Simulation summary

monoclinic LiSbO2 in P21/m was studied in PBEsol+D3(BJ) (remark: doubtful: it includes the strain energy of another functional's geometry), where its enthalpy of formation equals -1.63 eV atom⁻¹. tetragonal SnGa2In in P4/nmm was studied in HSE (remark: doubtful: it includes the strain energy of another functional's geometry), where its enthalpy of formation equals 0.11 eV atom⁻¹. Within HSE12, monoclinic CrMo8W2 in C2/m is found to have a calculated bandgap energy of 0.00 eV. Within r²SCAN, cubic AgPdZrMg (110) in F-43m (film thickness 13.9 Å) is found to have a surface energy of 1.30 J/m². tetragonal PdNb2 (101) in I4/mcm (film thickness 9.9 Å) was studied in PET-MAD-S 1.6 (machine-learned potential), where its surface energy equals 2.23 J/m². orthorhombic Ga2AuMgBa (100) in Imm2 (film thickness 11.1 Å) was studied in MS2, where its work function φ equals 3.45 eV. Mg2LaCo9 in C2/m was studied in GGA-PBEsol, where its electronic density of states near the Fermi level (within about 0.4 eV) equals 1.243 states/eV per atom, its spin polarization near the Fermi level equals -63.48 % and its largest on-site spin moment equals 1.490 μB. A sheet of InCrS3 was studied in HISS, where its electron affinity (EA) equals 4.69 eV. MgIrZn2 in I4/mmm was studied in MACE-MPA-0 (machine-learned potential), where its lowest zone-centre optic mode frequency (negative when imaginary) equals 108.4 cm⁻¹. Experiment gives TaO2 (I41/a) a volume of 11.31 Å³/atom (diffraction). monoclinic TaO2 in P21/c was studied in GGA-PBEsol, where its volume per atom equals 11.5 Å3/atom. hexagonal Sn3Ni (0001) in P63/m (film thickness 7.9 Å) was studied in TM (remark: doubtful: it includes the strain energy of another functional's geometry), where its surface energy equals 0.84 J/m². As measured, Co0.75Se (alloy, γ) has a formation enthalpy of -71.4 kJ/mol (873 K result recalculated to 298 K with estimated heat capacity, isopiestic vapour pressure). Within PET-OMat-S (machine-learned potential), Cr3S4-type Co3Se4 is found to have an enthalpy of formation of -0.27 eV atom⁻¹.